DFT results

Ga2TeSe (space group P42/mcm) by DFT (PBE) → energy relative to the Fmmm order -1.458 meV/atom
Cd5ZnS5Se (space group P2), uniaxial strain ∥ [001]: +3% by SevenNet-l3i5 (machine-learned potential) → volume 26 Å³ per atom
Zn2BiBr (space group R-3m), P = 2 GPa by DFT (PBE) → volume 24 Å³ per atom
L10 NiFe, uniaxial strain ∥ [001]: +1.6% by r2SCAN+rVV10 → volume 11 Å³ per atom; vs observed: unstrained NiFe (P4/mmm): volume 11.49 Å³/atom (diffraction)